Rb2CuAgZn2Se4 (space group C2/m), -0.8% uniaxial strain along [100]; MACE-MPA-0+D3(BJ) (machine-learned potential); E_strain: 0.182 meV/atom; applied uniaxial stress (σ > 0 for tension): -0.280 GPa
rutile SnO2 (space group P42/mnm), +3% biaxial strain in the (100) plane; DFT-HSE06; theoretical minimum direct band gap: 2.555 eV; E_strain: 19.74 meV/atom; average in-plane stress (σ_xx + σ_yy)/2 (tensile > 0): 8.643 GPa [expt.: SnO2 (P42/mnm): band gap = 3.5 eV (n-type electrode)]
LiMgBi (space group R-3m); DFT-r2SCAN; theoretical band gap E_g: 1.3 eV [expt.: LiMgBi (antifluorite type, F-43m): band gap = 0.4 eV]
Mg3VO4 (space group P2/c), (100) biaxial strain, ε = -3.6%; r²SCAN0; theoretical minimum direct band gap: 5.191 eV; largest atomic spin magnetic moment: 2.589 μ_B
RbPbSbBr2Cl4 (space group C2); DFT-PBEsol; electron effective mass m*: 0.70 mₑ
Li2ZnGeS4 (space group I-42m); DFT (LDA); volume per atom: 19 Å3/atom [expt.: Li2ZnGeS4 (Pc): volume = 19.84 Å³/atom (296 K, diffraction)]
CuTiF6 (copper(II) hexafluorotitanate) (space group Fm-3m); DFT (LDA) (remark: doubtful: it includes the strain energy of another functional's geometry); E_f: -2.8 eV per atom
NaCdPSe4 (space group I-4), in the unit cell of NaCdPS4; DFT-r2SCAN (remark: without LO-TO splitting); ω_max(Γ): 447 cm-1
TaNb2Mo2Rh (space group I4mm), at 4 GPa; DFT-r2SCAN; DOS within ~0.4 eV of E_F: 0.636 states/eV per atom
Pd6TeSe3 (space group R3); DFT-r2SCAN; E_f: -0.3 eV per atom
SiO2 (silica) (space group I4_1/amd); r²SCAN+D3(BJ); volume per atom: 8 Å3/atom [expt.: SiO2 (P3221): volume = 12.54 Å³/atom (diffraction)]
YScCTe (space group P6_3mc); DFT-HSE06; DOS within ~0.2 eV of E_F: 0.109 states/eV per atom